First-principles data

compound  symmetry  method  minimum direct band gap (QSGW) [eV]  experimental value
Ag2GeTe2Se  Cmc2_1  QSGW  0.96  -
TiS3  P2_1/m  QSGW  1.24  optical gap 1.07 eV (at an unstated temperature, from the photocurrent's spectrum, on interconnected ribbons)